Crystal & Space group & Case & measured & Functional & Result \\
\hline
AlInP2 & P-4m2, no. 115 & +1.6% [110] uniaxial strain & Al0.5In0.5P (alloy, F-43m): smallest direct gap 2.69 eV (film, 5 K) & GW (G₀W₀@PBE) & calculated Eg (direct) 2.442 eV \\
AlBNAs & R3m, no. 160 & -1% [0001] uniaxial strain & - & PBE+rVV10L & atomic volume 12.5 Å³/atom \\
W7Mo & P-4m2 & - & - & r2SCAN & atomic volume 16.1 Å³/atom \\
HgH2 & P42/mnm, no. 136 & - & - & r2SCAN & atomic volume 16.3 Å³/atom \\
IrRu3 & Pm-3m, no. 221 & - & - & PBEsol & bulk modulus B0 359 GPa \\
B2NP & P-4m2, no. 115 & (001) biaxial strain, ε∥ = -1.5%, ε⊥ = 0 & - & GFN1-xTB (tight binding) & hole effective mass (harmonic mean over directions) 0.434 mₑ; strain energy 7.443 meV/atom; direction-averaged in-plane stress σip (positive for tension) -9.374 GPa \\
wurtzite ZnO & P63mc, no. 186 & - & band gap 3.25 eV (direct) & PBE+U & calculated band gap 1.12 eV \\
ZnNaP & P4/nmm, no. 129 & - & a = 4.066 Å & PBEsol & crystallographic density Dx 3.605 g/cm3; mean NN distance 2.637 Å; unit-cell edge length a 4.005 Å; c 6.853 Å; average nearest-neighbor distance at the 4-coordinate P site 2.474 Å \\
α-alane (AlH3) & - & - & - & PBEsol & elastic stiffness c33 127.2 GPa; elastic stiffness c44 59.59 GPa; VRH Poisson's ratio 0.064; isotropic aggregate VP 8.175 km s⁻¹; polycrystalline shear wave velocity 5.579 km s⁻¹; elastic-constant Debye temperature TD 909.7 K \\
rock salt CaTe & Fm-3m, no. 225 & (001) biaxial strain, ε = +2% & unstrained CaTe (Fm-3m): volume 31.93 Å³/atom (diffraction) & PBEsol & atomic volume 32.2 Å³/atom \\
Hf2Ge & I4/mcm, no. 140 & - & - & r2SCAN & D(E) averaged from about 0.2 eV below to about 0.2 eV above EF 0.325 states/eV per atom; direction-averaged Drude plasma frequency 3.769 eV; ab-plane unscreened plasma frequency 2.867 eV; Drude ħω_p (c-axis component) 5.115 eV; ρ0λ averaged over transport directions 19.27 10⁻¹⁶ Ω m²; basal-plane ρλ 30.07 10⁻¹⁶ Ω m² \\
B2PSb & R3m & +2% biaxial strain in the (0001) plane & - & GW (G₀W₀@PBE) & calculated band gap 1.01 eV \\